Calculated properties

Within HSE06+D3, TiSHI (R3m) is found to have a photon energy at which the absorption coefficient reaches 10 μm⁻¹ of 2.138 eV, a reflectance (589 nm) of 35.84 %, a n(589 nm) of 3.949, an imaginary refractive index (589 nm) of 0.356, a n(193 nm) of 1.555 and an imaginary refractive index (193 nm) of 1.708.
Within DFT (r2SCAN), LuAgS2 (I4_1md) (P = 6 GPa) is found to have a harmonic mean of the directional hole effective masses of 0.437 m_0.
HfW2O8 (P-3m1) was studied in vdW-DF2, where its calculated min. direct gap equals 3.611 eV.
Within r²SCAN+rVV10, PSnF7 (P-1) is found to have a calculated density of 4.289 g/cm3, a mean NN distance of 1.739 Å, a lattice parameter a of 4.591 Å, a b of 6.995 Å, a unit cell dimension c of 7.229 Å and a ⟨dNN⟩ (Sn site, 3-fold coordination) of 2.312 Å.
Within PET-OMat-S (machine-learned potential), Pb5S2SeTe2 (C2/m) is found to have a min. optical phonon freq. at Γ (imag. as negative) of -28.95 cm-1.
Within rVV10, CSe2 (Pnma) is found to have a harmonic mean of the directional hole effective masses of 1.030 m_0.
V4Nb5 (I4/mmm) was studied in PET-OMat-S (machine-learned potential), where its E_form equals 0.06 eV atom⁻¹.
Within hybrid DFT (HSE06), SiS2 (P21/c) is found to have a calculated min. direct gap of 4.172 eV.
Within hybrid DFT (HSE06), PbGeSi (P-3m1) (ε_biax = +2.4% in the (0001) plane) (remark: doubtful) is found to have a ΔE vs. the undeformed cell of 3.612 meV/atom.
MoMnAs (P-43m) (under uniaxial strain of +1.5% in the [110] direction, other dimensions fixed) was studied in PET-OMat-S (machine-learned potential), where its ΔE vs. the undeformed cell equals 2.712 meV/atom and its uniaxial stress (+ tensile, − compressive) equals 3.651 GPa.
ZrPb2 (Fddd) was studied in DFT-PBEsol, where its calculated energy band gap equals 0.00 eV.
Ca2ZnSb2 (C2/m) (ε_biax = -1% in the (010) plane) was studied in DFT (r2SCAN), where its near-Fermi-level density of states (DOS, window half-width ≈ 0.2 eV) equals 0.072 states/eV per atom, its ΔE vs. the undeformed cell equals 1.495 meV/atom and its half-trace of the in-plane stress tensor (compression negative) equals -0.854 GPa.
HfMoWN3 (Imm2) (P = 2.5 GPa) was studied in PBEsol+DMFT, where its largest persistent d-electron local moment in the paramagnet equals 0.169 Bohr magnetons, its largest instantaneous d-shell magnetic moment equals 1.678 Bohr magnetons and its quasiparticle mass enhancement equals 1.089.
Within DFT (r2SCAN), TaMoRh2 (P4/mmm) (P = 2.5 GPa) is found to have a mean atomic volume of 15.0 A^3/atom.
ZrPtSi (Pnma) was studied in DFT-PBEsol, where its mean atomic volume equals 16.1 A^3/atom. As measured, it has a volume of 16.17 Å³/atom (295 K, diffraction).
Within HSE06+BSE, LiH2I (P21/m) (+0.75% biaxial strain in the (001) plane) is found to have a binding energy of the lowest Q = 0 exciton of 1.171 eV, an energy of the lowest optically active exciton of 4.606 eV and a refractive index at 589 nm including excitonic effects of 2.010.
MnNiGe (P6_3/mmc) (UUDD spin arrangement) was studied in DFT-PBEsol, where its maximum spin magnetic moment on a single atom equals 2.751 Bohr magnetons, its ΔE vs. the calculation with initially parallel spins equals 24.63 meV per Mn atom and its near-Fermi-level density of states (DOS, window half-width ≈ 0.4 eV) equals 0.729 states/eV per atom.
Within rVV10, C6H10O6 (C2) (P = 6 GPa) is found to have a mean atomic volume of 7.3 A^3/atom.
Within hybrid DFT (HSE06), GdCuAl4Ge2 (R-3m) (in the unit cell of GdAuAl4Ge2) is found to have a magnetic moment of 0.88 μB/atom.
CrPt2 (Immm) was studied in DFT-PBEsol (remark: not the ground state; doubtful), where its incompressibility equals 294 GPa.
Sr2PI (R-3m) (in the unit cell of Sr2AsI) was studied in DFT (r2SCAN) (remark: doubtful), where its harmonic mean of the directional hole effective masses equals 0.877 m_0.
Co4Pt3Mn2 (C2/m) (ε_biax = -1.2% in the (001) plane) was studied in PET-OMat-S (machine-learned potential), where its mean atomic volume equals 13.0 A^3/atom.
SrCrO2 (P4/mmm) (ε_biax = +1% in the (100) plane) was studied in optPBE-vdW, where its maximum spin magnetic moment on a single atom equals 3.072 Bohr magnetons, its ΔE vs. the undeformed cell equals 1.716 meV/atom and its half-trace of the in-plane stress tensor (compression negative) equals 2.174 GPa.
Within DFT (r2SCAN), Mg2Y6N (Fm-3m) is found to have a mean atomic volume of 26.9 A^3/atom.
Within GW (G0W0 from r²SCAN), C2F3N (P21/c) (at 1.5 GPa) is found to have a calculated energy band gap of 11.90 eV.
La4Ni8AgPtSb6 (I-42m) was studied in PBEsol+DMFT, where its largest persistent d-electron local moment in the paramagnet equals 0.084 Bohr magnetons, its largest instantaneous d-shell magnetic moment equals 0.973 Bohr magnetons and its quasiparticle mass enhancement equals 1.266.
Ca2ZrSnPN3 (Pm) was studied in MS-PBEl (remark: doubtful: it includes the strain energy of another functional's geometry), where its E_form equals -0.70 eV atom⁻¹.
Within rev-vdW-DF2, W4Se5O3 (Cm) is found to have a harmonic mean of the directional hole effective masses of 0.790 m_0.
ordered Na0.5Li0.5BC (P-6m2) (ε_[0001] = +1%, uniaxial) was studied in DFT (r2SCAN), where its electron effective mass equals 0.36 m_0.
NbSi2C3 (P3m1) was studied in DFT (r2SCAN), where its E_form equals -0.16 eV atom⁻¹.
HgPbSe2 (P-4m2) was studied in r²SCAN+rVV10, where its mean atomic volume equals 34.1 A^3/atom.
MoWCoNi2Si4 (C2) (C2 ordered phase, 100% dissimilar pairs) was studied in hybrid DFT (HSE06), where its calculated energy band gap equals 0.00 eV.